- tetragonal MnFeCo2 [#99]: PBEsol (remark: doubtful) polycrystalline longitudinal elastic wave velocity v_l 6.096 km/s, aggregate shear-wave velocity V_S 3.745 km/s, Θ_D (elastic) 566.6 K
- rhombohedral BiCrO3 [#155]: HSE06 computed widest band gap in the vicinity of the Fermi level 2.230 eV, computed occupied-unoccupied gap 2.230 eV, largest local spin magnetic moment μ_spin 2.941 μ_B; vs experiment: BiCrO3 (monoclinic distorted perovskite, C2/c): band gap 1.4 eV (powder, soft X-ray emission and absorption); BiCrO3 (C2/c): ordered moment 2.55 μB (for Cr, by neutron diffraction)
- tetragonal Ce2BiO2 [#139], (101) surface plane, slab thickness = 7.6 Å: PBEsol largest local spin magnetic moment μ_spin 0.618 μ_B
- hexagonal BN [#187], two-dimensional (2D) nanosheet, number of layers: 1: HSE06 (remark: doubtful: differences from other cells or methods may come from unequal k-meshes, smearings or other settings) electron affinity 0.9 eV; vs experiment: BN (cubic, F-43m): electron affinity -0.3 eV